First-principles data

crystal	space group	system	measured	method	remark	result
Pd2Si3	P63/mmc	-	-	LDA	-	volume 15 Å³/atom
ZrTaC	P2₁/m, no. 11	-	-	vdW-DF2	-	E_f -0.6 eV atom⁻¹
MnGa	P2₁3, no. 198	external pressure of 15 GPa	-	GGA-PBEsol	-	total magnetic moment per atom 0.8 Bohr magnetons per atom
Ag4TeSe5	I4/m	-	-	HSE	-	calculated energy gap 0.0 eV
L12 FePt3	Pm-3m	-1.6% biaxial strain in the (001) plane	unstrained FePt3 (Pm-3m): volume = 14.42 Å³/atom (diffraction)	HSE	not the ground state	volume 15 Å³/atom
FeB2	P6/mmm	on the lattice of MoB2	-	GGA-PBEsol	-	total magnetic moment per atom 0.9 Bohr magnetons per atom
Ti₂MoAl₃	Cmmm, no. 65	-	-	LDA	-	E_f -0.4 eV atom⁻¹
Cd₄Zn₂Se₂Te₃S	P1, no. 1	under biaxial strain of +2% in the (100) plane, other dimensions fixed	-	DD-r2SCANH	-	calculated direct band gap 1.713 eV
Pd9InSb2	P-3m1	-	-	MS-B86bl	-	electronic density of states near the Fermi level (within about 0.4 eV) 0.386 states/eV per atom
CdZn₃Se₃Te	Cm, no. 8	-	-	LDA	doubtful: it includes the strain energy of another functional's geometry	E_f -0.5 eV atom⁻¹
ordered Ba₀.₁₂₅Sr₀.₈₇₅Si₂	Pm, no. 6	-	-	GGA-PBEsol	doubtful	mean clamped-ion dielectric constant 16.34; isotropically averaged refractive index n(λ → ∞) 4.043
PtPd₂	Cmcm, no. 63	ε_[001] = -4.5%, uniaxial	-	r²SCAN	-	volume 15 Å³/atom